Computed values

CaMoN2 (P6_3/mmc), no spin
functional: DFT (r2SCAN)
theoretical energy gap: 0.15 eV

Nb2O6SrTi2 (P4/mmm)
functional: r2SCAN+U
E_f: -2.86 eV/atom

MgO6Sr2Te (C2/m)
functional: r2SCAN+rVV10
net magnetization: 0.00 μB per atom

IrLiO6Sm2 (P2_1/c)
functional: DFT (r2SCAN)
shear modulus: 60 GPa
elastic modulus: 157 GPa

La3BiO6 (Cmcm)
functional: DFT (r2SCAN)
shear modulus: 37 GPa
elastic modulus: 96 GPa

Ba8HfO48Sr8Ti15 (I4mm)
functional: r2SCANh
mean atomic volume: 12.4 A^3/atom

cubic magnesium arsenide (Ia-3)
functional: r2SCAN+rVV10
shear modulus: 31 GPa
elastic modulus: 77 GPa

BNi14Pd2Si16 (P1), no spin
functional: DFT (r2SCAN)
theoretical energy gap: 0.00 eV

Ni2Si2Zr (I4/mmm)
functional: DFT (r2SCAN)
E_f: -0.84 eV/atom

scheelite zirconium germanate, (001) slab, slab: large
functional: the study of adsorption in HSE06+D4 (starting from r2SCAN's structures)
adsorption energy E_ads of NH3 calculated using HSE06 with the D4 dispersion correction: -1.13 eV

B4Ni5Sc2 (C2/m)
functional: DFT (r2SCAN)
ρ: 5.94 g/cc
E_coh: 5.58 eV/atom
density of states at the Fermi energy: 0.446 per eV per atom

O8Te3Zn2 (C2/c), (001) slab
functional: the study of adsorption in HSE06 (starting from r2SCAN's structures)
H adsorption energy (HSE06): 0.57 eV

GeMoZr (Pnma), (210) slab
functional: DFT (r2SCAN)
work function φ: 4.31 eV

Al2O7Si2 (C2/c), (11-1) slab
functional: DFT (r2SCAN)
surface energy per unit area: 1.12 J m⁻²

BiLaSn (Cmcm), (010) slab, sites: 1
functional: RPA, on RPBE's structures
adsorption energy ΔE_ads of H at the random-phase approximation (RPA) level: -0.08 eV

Ce2Mg6Si3 (P-62m)
functional: DFT (r2SCAN)
mean atomic volume: 22.8 A^3/atom

LaCuAl3 (I4mm), (110) surface
functional: DFT (r2SCAN)
work function φ: 3.84 eV

calcium orthotellurate (R-3)
functional: hybrid DFT (HSE06)
mean atomic volume: 14.1 A^3/atom

AgSb3Sn2 (Cc), (010) slab
functional: DFT (r2SCAN)
surface energy per unit area: 0.47 J m⁻²

CuTa2 (I4/mcm), (112) slab
functional: DFT (r2SCAN)
work function φ: 4.27 eV

Ag8Zn4Sc3MoF28 (Pm)
functional: DFT (r2SCAN)
remark: the magnetic order is undecided
net magnetization: 0.07 μB per atom

PrLuSe3 (Pnma)
functional: r2SCAN+rVV10
remark: 4f moments left out
net magnetization: 0.00 μB per atom

Al6AuGe4Y2 (R-3m)
functional: DFT (r2SCAN)
formation energy E_f of the most favorable swap defect between two different elements: 1.41 eV

AsCa (P-62m)
functional: r2SCAN+rVV10
remark: without spin-orbit coupling
theoretical energy gap: 0.07 eV

NbSe3 (Cmcm)
functional: rev-vdW-DF2
mean atomic volume: 21.4 A^3/atom
lab value: NbSe3 (P21/m): volume 21.30 Å³/atom (diffraction)

Cd3Te4Zn (I-42m)
functional: DFT (r2SCAN)
net magnetization: 0.00 μB per atom

Au2Cu2Zn7 (C2/m)
functional: DFT (r2SCAN)
ρ: 10.21 g/cc
energy relative to the most stable decomposition products: 14 meV atom⁻¹
E_coh: 2.40 eV/atom
density of states at the Fermi energy: 0.20 per eV per atom

orthorhombic dysprosium chromite
functional: r2SCAN+U
remark: 4f moments left out
net magnetization: 0.00 μB per atom

chalcopyrite CdSnP2 (I-42d), start: r²SCAN
functional: GW (G0W0@r2SCAN)
theoretical energy gap: 1.13 eV
lab value: band gap 1.16 eV (300 K, reflectance spectra)

GeK2Te4 (P2_1/c)
functional: r2SCAN+rVV10
shear modulus: 7 GPa
elastic modulus: 17 GPa

HfO2 (P42/nmc)
functional: DFT (r2SCAN)
mean atomic volume: 11.1 A^3/atom
lab value: HfO2 (P21/c): volume 11.53 Å³/atom (diffraction)

Ga2SeTe (R3m), neutral missing Ga atom (VGa), Ga-rich
functional: r2SCAN+rVV10
formation energy E_f: 1.97 eV